DFT results

We ran r²SCAN+D3(BJ) on Ta2CO (#156) (keeping the Ta2CN lattice) and found that its electronic DOS in a window of about ±0.2 eV centered on the Fermi energy is 0.146 states/eV per atom, its orientationally averaged unscreened plasma frequency is 2.625 eV, its intraband plasma energy for polarisation parallel to the basal plane is 2.983 eV, its Drude plasma energy ħω_p along the c axis is 1.696 eV, its ρ0λ averaged over transport directions is 42.55 10⁻¹⁶ Ω m² and its basal-plane ρλ is 34.03 10⁻¹⁶ Ω m².
When MgZn2O3 (I4/mmm) (+0.75% biaxial strain in the (001) plane) is calculated with PET-MAD-S 1.6 (machine-learned potential), the cell volume per atom is 9.7 Å^3/atom.
When AgAuAs2O4 (#6) is calculated with DFT (LDA) (remark: doubtful), the harmonic average of the effective mass of holes over crystal directions is 0.558 mₑ.
We ran DFT-PBEsol on ZnAl2Se4 (I-42m) (+2% biaxial strain in the (110) plane, other dimensions held) and found that its softest optical mode frequency at q = 0 (negative if unstable) is 85.36 cm⁻¹.
When TiZrMo2Si2 (I4mm) (on the lattice of TiZrTa2Si2) is calculated with N12, the electronic DOS in a window of about ±0.2 eV centered on the Fermi energy is 0.644 states/eV per atom.
We ran PET-OMat-S (machine-learned potential) on V4WOs (#65) and found that its formation enthalpy is -0.26 eV/atom.
When Na2SrSnCl6 (R3) is calculated with DFT-PBEsol, the cell volume per atom is 27.8 Å^3/atom.
When Mg2Ta2O7 (#12) is calculated with HSE06+BSE, the binding energy Eb of the lowest-energy direct exciton is 1.185 eV, the photon energy of the first optically allowed exciton resonance is 4.471 eV and the refractive index at 589 nm including excitonic effects is 1.974.
When CsKAgSb (P21/m) (-3.6% biaxial strain in the (001) plane) is calculated with BEEF-vdW, the strain energy is 5.215 meV/atom and the mean in-plane stress (negative in compression) is -0.549 GPa.
We ran DFT-PBEsol on Ca2PtInN (#123) (remark: without LO-TO splitting) and found that its ω_max(Γ) is 724 cm⁻¹.
When MgCrO2 (P4/mmm) is calculated with r²SCAN+rVV10 (remark: not the ground state), the electronic DOS in a window of about ±0.2 eV centered on the Fermi energy is 0.207 states/eV per atom, the average band velocity magnitude at EF is 4.707 10⁵ m/s, the spin polarization near EF is 91.37 % and the largest single-site spin moment (m_max) is 3.779 μB.
When AlB2N3 (P63mc) is calculated with DFT-HSE06, the calculated lowest direct bandgap is 6.702 eV.
We ran DFT-r2SCAN on Ga6PAs3Sb2 (#156) and found that its softest optical mode frequency at q = 0 (negative if unstable) is 34.97 cm⁻¹, its average κL at room temperature is 20.83 W/m·K, its lattice thermal conductivity perpendicular to the c axis at room temperature is 24.30 W/m·K and its orientation-averaged phonon thermal conductivity at room temperature for isotopically pure material is 21.29 W/m·K.
When Ti3Ge (#221) is calculated with DFT-PBEsol, the formation enthalpy is -0.45 eV/atom.
We ran PET-OMat-S (machine-learned potential) on NbAgNi4 (#216) and found that its arithmetic mean of the Voigt and Reuss shear moduli is 89.51 GPa, its Hill Young's modulus EH is 231.7 GPa, its elastic tensor component C11 is 281.7 GPa, its elastic tensor component C12 is 140.4 GPa, its elastic tensor component C44 is 104.9 GPa and its Poisson's ratio (Voigt–Reuss–Hill average) is 0.294.
We ran DFT-HSE06 on Ga4PSb3 (P3m1) and found that its electronic DOS in a window of about ±0.2 eV centered on the Fermi energy is 0.021 states/eV per atom.
We ran DFT-PBEsol on CaZn7O8 (#156) (+2.25% biaxial (10-10) strain at constant perpendicular cell length) (remark: doubtful) and found that its mean high-frequency relative permittivity is 4.949 and its isotropically averaged refractive index n(λ → ∞) is 2.225.
When HOF (P212121) is calculated with rVV10, the calculated band gap is 3.08 eV.
We ran DFT-r2SCAN on Ga4N3As (#156) (-3% uniaxial deformation along [1-100]) (remark: without LO-TO splitting) and found that its ω_max(Γ) is 652 cm⁻¹.
When Mg3CuAg2 (P4/mmm) is calculated with r²SCAN+SOC, the cell volume per atom is 17.1 Å^3/atom.
We ran DFT-r2SCAN on Sr2CuGe (#160) and found that its electronic DOS in a window of about ±0.2 eV centered on the Fermi energy is 0.680 states/eV per atom, its average band velocity magnitude at EF is 3.218 10⁵ m/s, its orientationally averaged unscreened plasma frequency is 2.783 eV, its intraband plasma energy for polarisation parallel to the basal plane is 3.377 eV, its ρ0λ averaged over transport directions is 26.09 10⁻¹⁶ Ω m² and its basal-plane ρλ is 18.24 10⁻¹⁶ Ω m².
We ran WC on KNa2AuSe2 (Pnnm) (remark: doubtful: it relaxed to a cell whose proportions differ from the given one's by over 8%) and found that its calculated lowest direct bandgap is 2.297 eV.
We ran HLE17 on ScInNb2S8 (P2) (remark: doubtful) and found that its average electron effective mass is 0.90 mₑ.
When Pt3Zn (#123) is calculated with r²SCAN+rVV10, the cell volume per atom is 14.6 Å^3/atom. When Pt3Zn (Pm-3m) is measured, the volume is 14.75 Å³/atom (diffraction).